DFT results

| Compound | Space group | Case | Theory | Remark | Result | experiment |
|---|---|---|---|---|---|---|
| tetragonal Ti<sub>2</sub>PbCaO<sub>6</sub> | P4mm, #99 | at 7.5 GPa | GGA-PBE | - | static dielectric constant 343 | Ca0.50Pb0.50TiO3 (alloy): static permittivity 525 (298 K, approximate, ~80 nm thick polycrystalline film) |
| Sn6MgZnO8 | - | sheet | GGA-PBEsol | doubtful | electron affinity 2.3 eV | - |
| FeCo2Si | Fm-3m | - | GGA-PBE | - | mean Fermi velocity 2.855 10⁵ m/s; largest spin moment on one atom 2.774 μB; Drude plasma energy (mean over directions) 6.138 eV; resistivity times mean free path, ρλ (mean over directions) 8.472 10⁻¹⁶ Ω m² | ordered moment 2.6 μB (L2_1 full Heusler, for Fe, 300 K, XMCD at L2) |
| LuScTa2O8 | Cm | - | PW91 | - | mean electron effective mass 0.98 electron masses | - |